V-Co compound VCo (Pm-3m, cubic), ε = +3% along [111], all other strain components zero
functional: WC
net spin moment: 0.92 μ_B/atom

copper indium aluminum selenide Cu<sub>2</sub>InAlSe<sub>4</sub> (Ama2, orthorhombic)
functional: DFT-HSE06
calculated electronic band gap: 0.34 eV

silver indium diselenide (AgInSe<sub>2</sub>) (Ama2, orthorhombic)
functional: MACE-MPA-0 (machine-learned potential)
mean atomic volume: 29.2 Å³/atom
experimental value: AgInSe2 (I-42d): volume 27.00 Å³/atom (diffraction)

cesium rubidium copper antimonide Cs<sub>4</sub>RbCuSb<sub>2</sub> (R-3m, rhombohedral), under uniaxial strain of -1% in the [1-100] direction
functional: DFT-HSE06
calculated electronic band gap: 1.18 eV

BiCrO3 (R3c)
functional: DFT-r2SCAN
remark: not the ground state
net spin moment: 0.60 μ_B/atom
experimental value: BiCrO3 (C2/c): saturation moment per atom 0.01 μB (in a saturating field, approximate weak net moment of antiferromagnet, below 120 K)

Pt-Ni-Al compound Pt<sub>2</sub>NiAl<sub>3</sub> (P-4m2, tetragonal)
functional: LAK
mean atomic volume: 16.8 Å³/atom

Se (Cmme), at 6 GPa
functional: rVV10
mean atomic volume: 22.4 Å³/atom
experimental value: Se (P21/c) at ambient pressure: volume 29.25 Å³/atom (150 K, diffraction)

zinc-blende beryllium telluride, under uniaxial strain of -2.4% in the [110] direction
functional: DFT-PBEsol
mean atomic volume: 21.7 Å³/atom

AuGeSb (F-43m, cubic), ε = +3% along [110], all other strain components zero
functional: MS2
calculated electronic band gap: 0.00 eV

stibnite Sb2S3 (Pnma), +0.75% uniaxial strain along [001]
functional: r2SCAN+D3(BJ)
mean atomic volume: 24.6 Å³/atom
experimental value: unstrained Sb2S3 (Pnma): volume 24.38 Å³/atom (293 K, diffraction)

SrCaNI (P-6m2, hexagonal), ordering with P3m1 symmetry, 100% of pairs unlike
functional: DFT-r2SCAN
mean atomic volume: 24.9 Å³/atom

Rb3CoH6 (Fm-3m)
functional: WC
conduction-band effective mass: 0.69 m_0

B<sub>5</sub>PAs<sub>3</sub>Sb (R3m, rhombohedral)
functional: DFT-HSE06
calculated smallest direct gap: 2.384 eV

ordered NiSi<sub>0.25</sub>Ge<sub>0.75</sub> (Pm, monoclinic)
functional: DFT-r2SCAN
mean atomic volume: 12.9 Å³/atom

Y-Pt-Ni compound YPt<sub>2</sub>Ni (P4/mmm, tetragonal)
functional: DFT-r2SCAN
formation energy from the elements: -0.83 eV per atom

HgBe<sub>4</sub>SSe<sub>4</sub> (R3m, rhombohedral)
functional: DFT-r2SCAN
mean atomic volume: 18.7 Å³/atom

hafnium titanium cobalt antimonide Hf<sub>3</sub>Ti<sub>3</sub>CoSb<sub>2</sub> (P-62m, hexagonal)
functional: SG4
remark: without LO-TO splitting
highest-frequency Γ mode without LO–TO splitting: 242 cm⁻¹

Mg-Y-Co compound Mg<sub>3</sub>Y<sub>2</sub>Co<sub>2</sub> (Cmmm, orthorhombic), [100], [010] shear strain component = +3.6%
functional: r2SCAN+rVV10
density of states within about 0.2 eV of the Fermi energy: 0.663 states/eV per atom

HfZrVTe6 (Cm)
functional: rVV10
mean atomic volume: 29.9 Å³/atom

BaMnOsO6 (P312), -3% biaxial strain in the (0001) plane
functional: PBEsol+U
largest atomic spin magnetic moment: 2.982 μB

Pt-Cu-Al compound Pt<sub>2</sub>Cu<sub>4</sub>Al (C2/m, monoclinic)
functional: EAM (force field)
remark: doubtful: it relaxed to a cell whose proportions differ from the given one's by over 8%
G<sub>Hill</sub>: 33.75 GPa
VRH Young's modulus: 93.18 GPa
polycrystalline Poisson's ratio ν (Hill average): 0.380
speed of sound (longitudinal, polycrystalline): 3.753 km/s
aggregate shear-wave velocity V<sub>S</sub>: 1.649 km/s
Debye temperature from elastic constants: 236.8 K

Sr<sub>3</sub>Ga<sub>3</sub>Ge<sub>2</sub>TaO<sub>14</sub> (P321, trigonal)
functional: WC
calculated electronic band gap: 3.53 eV

ScAgGe2 (P4/nmm)
functional: DFT-PBEsol
calculated electronic band gap: 0.00 eV

SnCd<sub>3</sub>STe<sub>3</sub> (P3m1, trigonal), (11-20) in-plane biaxial strain of -1.6%
functional: SevenNet-0 (machine-learned potential)
elastic strain energy: 1.482 meV atom⁻¹
avg. in-plane stress (+ = tension): -0.418 GPa